At the r2SCAN level, Mo2(SO4)3 (space group R-3) shows a net magnetic moment of 0.00 μB/atom. At the r2SCAN level, Y2In (space group P63/mmc) shows a bulk modulus of 57 GPa. At the r2SCAN level, IrS2 (space group Pnma) shows a density of 8.12 g/cm³, an energy above competing phases of 91 meV/atom, a cohesive energy of 4.77 eV/atom and a states at Fermi level of 0.59 per eV per atom. Experiment gives IrS2 (orthorhombic, Pnma) a density of 8.43 g/cm³. At the r2SCAN+rVV10 level, copper niobium sulfide (space group #23) shows a volume of 18.9 Å³/atom. Experiment gives Cu3NbS4 (P-43m) a volume of 20.80 Å³/atom (294 K, diffraction). According to r2SCAN, Li7Ca4Bi5 (space group I-4) has a net magnetic moment of 0.00 μB/atom. At the HSE06 level, RbMn4AsS3 (space group #38) shows a calculated least direct gap of 2.21 eV. According to r2SCAN, Cd2P3Cl (space group #15) has a density of 4.32 g/cm³, an energy above competing phases of 1 meV/atom and a cohesive energy of 2.76 eV/atom. According to PBE, Zr3B4S (space group P-6m2) has a volume of 12.0 Å³/atom.